Simulation summary

MACE-MPA-0 (machine-learned potential) gives CsKSnCl₆ (F-43m) a lowest optical-branch frequency at the BZ center (negative for an imaginary mode) of -27.82 cm⁻¹. RPBE predicts that In substituting for Cd (site 3 of 3) in Cd3ZnS2Se2 (Pm) (1 in 12) (remark: doubtful: it includes the strain energy of another functional's geometry) has an energy of substitution of 0.78 eV. GGA-PBE predicts that MgCdZnO3 (P3m1) has a unit cell dimension a of 3.365 Å and a unit cell dimension c of 8.424 Å. r2SCAN+D3(BJ) gives the (100) surface of Hf₂Pd (I4/mmm) (9.8 Å thick) a density of electronic states g(E) within roughly 0.2 eV on either side of the Fermi level of 0.701 states/eV per atom. PW91 gives the (111) surface of PtAg₃ (Pm-3m) (6.9 Å thick) (remark: doubtful) a density of electronic states g(E) within roughly 0.2 eV on either side of the Fermi level of 0.257 states/eV per atom. GFN1-xTB (tight binding) predicts that a neutral zirconium interstitial (Zrᵢ) in ordered ZrS₁.₅Se₀.₅ (P3m1) (periodic cell with 24 atoms) (remark: doubtful: it relaxed to a cell whose proportions differ from the given one's by over 8%) has a density of electronic states g(E) within roughly 0.4 eV on either side of the Fermi level of 0.810 states/eV per atom. GGA-PBE predicts that a free-standing 2D crystal of CuSb₂GaSe₅ (P3m1) (2 layers thick) has a density of electronic states g(E) within roughly 0.2 eV on either side of the Fermi level of 0.205 states/eV per atom. r²SCAN gives a neutral vacancy on the sodium sublattice (V_Na) in antifluorite Na₂Te (24-atom simulation cell, Te-rich chemical potentials) (remark: doubtful: it includes the strain energy of another functional's geometry) a defect formation energy of 1.26 eV. r2SCAN+SOC predicts that β-Sn (I41/amd) has a density of electronic states g(E) within roughly 0.2 eV on either side of the Fermi level of 0.410 states/eV per atom and a Fermi-surface average of v_F of 13.73 10⁵ m/s. When bulk HfO2 (monoclinic, P21/c) is measured, the smallest direct gap is 5.61 eV (powder, 300 K, diffuse reflectance). HSE06@PBE predicts that the (100) surface of HfO₂ (P4₂/nmc) (7.2 Å thick) has a computed minimum direct band gap of 5.647 eV. GGA-PBEsol gives the (100) surface of matlockite-type PbFBr (10.4 Å thick) an ionisation energy of 6.11 eV. As measured, MgO (Fm-3m) has an ionisation energy of 9.1 eV (UPS). r2SCAN+rVV10 predicts that the (110) surface of MgO (F-43m) (8.0 Å thick) has an ionisation energy of 5.72 eV. HSE06@PBE predicts that SnGeSi4 (Imm2) has a computed minimum direct band gap of 0.923 eV. GGA-PBE predicts that the (10-10) surface of FePd (R-3m) (4.7 Å thick) has a vacuum work function of 4.58 eV. LDA predicts that the (100) surface of BaZrGe₂ (Pmn2₁) (7.8 Å thick) has a density of electronic states g(E) within roughly 0.2 eV on either side of the Fermi level of 0.505 states/eV per atom. HSE06@PBE gives the (001) surface of GeSiO4 (P21) (7.0 Å film) an electron affinity (EA) of 4.62 eV.